Computed values

| Crystal | Space group | Case | experiment | Theory | Result |
|---|---|---|---|---|---|
| MoOS | F-43m, no. 216 | +5.4% shear strain between [001] and [110] | - | PBE | largest spin moment on one atom 1.763 μB; energy relative to the unstrained cell 1.379 meV/atom; shear stress 0.512 GPa |
| Ba2MnMoO6 | Fm-3m, no. 225 | - | ordered moment 4.04 μB (cubic rock-salt-ordered double perovskite, powder, for Mn, neutron diffraction) | PBE+U | largest spin moment on one atom 4.363 μB |